## ordered AlAs0.25P0.75 [P3m1]
LDA results
bulk modulus: 85 GPa

## Ag3NiAl4 [P4/mmm]
HSE06 results
calculated band gap: 0.00 eV

## Zr2CoAl8 [P4/mmm]
r2SCAN results
calculated band gap: 0.00 eV

## MgAl2O4 spinel [Fd-3m], +2.4% uniaxial strain along [111]
HSE06 results
calculated band gap: 6.93 eV

## ZrSSe [C2/m]
HSE06 results
calculated band gap: 1.07 eV
experiment: ZrSSe (alloy, P-3m1): band gap 1.32 eV (optical absorption)

## Nb3W2Mo [Amm2]
LDA results
volume: 16.2 Å³ per atom

## Ni2Te [Cmcm]
r2SCAN+rVV10 results
remark: without LO-TO splitting
top optical phonon: 278 cm⁻¹

## Rh3Sn [Pm-3m]
SevenNet-0 (machine-learned potential) results
volume: 15.6 Å³ per atom

## Zr2AgAl [Cmmm]
SG4 results
volume: 18.9 Å³ per atom

## GaBNP [P3m1]
LAK results
hole mass (harmonic mean over directions): 0.390 m_e

## ordered Cd0.25Hg0.75SnSe [P3m1]
r2SCAN results
volume: 27.8 Å³ per atom

## CuSiP2 [I-42d]
PBEsol results
volume: 17.5 Å³ per atom

## LiInAs [P-3m1]
PET-MAD-S 1.6 (machine-learned potential) results
energy of formation: -0.58 eV per atom

## La2VAsO8 [I-4m2]
PBEsol results
highest zone-centre vibration of the computed cell: 866.4 cm⁻¹
energy of mixing from LaVO4 and LaAsO4 in the I41/amd structure: -0.501 meV/atom
shear modulus (Hill average): 35.66 GPa
Young's modulus (Hill average): 97.00 GPa
Poisson's ratio (Hill average): 0.360
longitudinal speed of sound in a polycrystal: 5.762 km/s

## pyrite-type PdN2
SevenNet-l3i5 (machine-learned potential) results
energy of formation: 0.43 eV per atom

## IrRhZnGa [F-43m], +3% biaxial strain in the (110) plane
HSE06 results
density of states within about 0.2 eV of the Fermi level: 0.204 states/eV per atom
mean Fermi velocity: 11.04 10⁵ m/s
energy relative to the unstrained cell: 27.55 meV/atom
mean in-plane stress, positive in tension: 10.10 GPa

## Sr2LaTaSe6 [R-3]
GAM results
energy of formation: -1.08 eV per atom

## Sn2GePb5 [Cmm2], +3% (001) biaxial strain
HSE03 results
calculated band gap: 0.00 eV

## SiSe2F5 [C2/m]
r2SCAN+D3(BJ) results
lowest optical phonon at the zone centre (negative if imaginary): 49.39 cm⁻¹

## ZnY3C [Pm-3m]
r2SCAN-L results
remark: doubtful: the average over energy may be far from the value at the Fermi level itself, and can even change the other way
density of states within about 0.2 eV of the Fermi level: 1.325 states/eV per atom

## NbMoSe3Te [P3m1], -3% (0001) biaxial strain
rVV10 results
calculated band gap: 0.00 eV

## Pd3Pt5B4 [Cm]
PBEsol results
volume: 12.7 Å³ per atom

## Ba2Au3 [R-3m]
BEEF-vdW results
density of states within about 0.2 eV of the Fermi level: 0.571 states/eV per atom

## TaSiCSn [R3m]
HSE06 results
lowest optical phonon at the zone centre (negative if imaginary): 52.16 cm⁻¹

## SrCa2LaRu [P4/mmm]
PBEsol results
elastic constant C33: 94.03 GPa
elastic constant C44: 18.80 GPa
Drude plasma energy (mean over directions): 2.828 eV
Drude plasma energy (in the basal plane): 2.754 eV
Drude plasma energy (along c): 2.969 eV
resistivity times mean free path, ρλ (mean over directions): 23.36 10⁻¹⁶ Ω m²

## ScInW2O8 [P-3m1], P = 8 GPa
CAM-B3LYP results
calculated smallest direct gap: 6.290 eV

## HgSe [Pmmn]
PBEsol results
lattice constant a: 4.348 Å
lattice constant b: 13.61 Å
lattice constant c: 6.425 Å
density: 7.325 g/cm³
mean distance to the nearest neighbour: 2.630 Å
experiment: HgSe (sphalerite, F-43m): density 8.25 g/cm³

## CdSnP2 [I-42d], keeping the ZnSnP2 lattice
HSE06 results
calculated smallest direct gap: 1.872 eV
experiment: unstrained CdSnP2 (I-42d): band gap 1.17 eV

## Y2In2S [R-3m], +1% (0001) biaxial strain
r2SCAN results
volume: 26.9 Å³ per atom

## La2Pd3Ge [R-3m]
PBEsol results
lowest optical phonon at the zone centre (negative if imaginary): 84.34 cm⁻¹

## MgAg4Zn2Ga [P4/mmm], keeping the MgPd4Zn2Ga lattice
PBEsol results
density of states within about 0.2 eV of the Fermi level: 0.230 states/eV per atom

## Ca2MgN2 [C2/m]
r2SCANh results
calculated smallest direct gap: 1.248 eV